{"compound": "vanadium platinum sulfide (VPtS4)", "space_group": "P2/m", "method": "LDA (VWN)", "density of states at the Fermi level [states/eV per atom]": 0.416, "spin polarisation near the Fermi level [%]": 83.46, "largest spin moment on one atom [μB]": 1.015}
{"compound": "MgBaS2O7", "space_group": "Ama2", "method": "DFT (PBEsol)", "remark": "doubtful: it includes the strain energy of another functional's geometry", "formation energy [eV/atom]": -1.81}
{"compound": "TaHfC", "space_group": "P3m1", "method": "MACE-MPA-0 (machine-learned potential)", "elastic constant C44 [GPa]": 42.83, "Poisson's ratio (Hill average)": 0.316, "longitudinal speed of sound in a polycrystal [km/s]": 4.514, "transverse speed of sound in a polycrystal [km/s]": 2.341, "elastic Debye temperature [K]": 316.6}
{"compound": "ordered Mg0.2Zn0.8S", "space_group": "R3m", "system": "ε_biax = +3% in the (0001) plane", "method": "PBE0", "calculated band gap [eV]": 3.71}
{"compound": "LiLaTiO4", "space_group": "P4/nmm", "system": "-1.5% biaxial strain in the (001) plane", "experimental value": "unstrained LiLaTiO4 (P4/nmm): volume = 12.28 Å³/atom (diffraction)", "method": "DFT (PBE)", "volume [Å³/atom]": 12.4}
{"compound": "lanthanum zirconium bromide (LaZrBr2)", "system": "two-dimensional structure, biaxial in-plane strain ε = +3.6%", "method": "DFT (PBE)", "mean distance to the nearest neighbour [Å]": 2.950, "height between the outermost atoms [Å]": 6.515, "shortest distance from Br to its first shell of neighbours [Å]": 2.844, "longest distance from Br to its first shell of neighbours [Å]": 3.057}
{"compound": "HfSiGe2", "space_group": "Pm", "method": "r²SCAN+SOC", "remark": "doubtful: it includes the strain energy of another functional's geometry", "formation energy [eV/atom]": 0.10}
{"compound": "PdSeS", "space_group": "P2_1/c", "system": "uniaxial [001] strain of -1%", "method": "rev-vdW-DF2", "remark": "doubtful", "energy relative to the unstrained cell [meV/atom]": 0.514}
{"compound": "Si5C2Ge3", "space_group": "I-4m2", "method": "DFT (PBE)", "formation energy [eV/atom]": 0.29}
{"compound": "ordered Hf0.4Ti0.6N", "space_group": "R-3m", "system": "ε_biax = +1% in the (0001) plane", "method": "DFT (PBE)", "density of states within about 0.2 eV of the Fermi level [states/eV per atom]": 0.397, "energy relative to the unstrained cell [meV/atom]": 3.062, "mean in-plane stress, positive in tension [GPa]": 4.835}
{"compound": "calcium metasilicate", "space_group": "Pm-3m", "system": "lattice fixed to that of PbSiO3", "method": "GW (G₀W₀@LDA)", "calculated smallest direct gap [eV]": 4.840}
{"compound": "titanium niobium nitride (TiNbN2)", "space_group": "P4/mmm", "method": "DFT (PBE)", "formation energy [eV/atom]": -1.36}
{"compound": "AlBNAs", "space_group": "P-6m2", "method": "DFT-LDA", "hole mass (harmonic mean over directions) [m_e]": 0.149}
{"compound": "nickel gallium silicide (Ni6GaSi2)", "space_group": "P-62m", "method": "PET-OMat-S (machine-learned potential)", "remark": "without LO-TO splitting", "highest zone-center phonon [cm-1]": 386}
{"compound": "ordered Ge0.5Sn0.5C", "space_group": "R3m", "system": "uniaxial [0001] strain of +0.8%", "method": "DFT (PBE)", "mean transverse strain [%]": -0.076}
{"compound": "SnSiO4", "space_group": "P21/c", "method": "r2SCAN meta-GGA", "electron effective mass [m_e]": 0.32}